* Cs2ZnF5 [P4/mmm], +1% biaxial strain in the (001) plane: MACE-MPA-0 (machine-learned potential) volume 25.2 Å³/atom
* rhombohedral CdHgZn5Se7 [R3m, no. 160]: PBEsol volume 24.0 Å³/atom
* antifluorite K2O: LDA volume 19.7 Å³/atom [experiment: volume 22.22 Å³/atom (diffraction)]
* orthorhombic BaSr2MgTe4 [Cmmm, no. 65]: r2SCAN volume 36.1 Å³/atom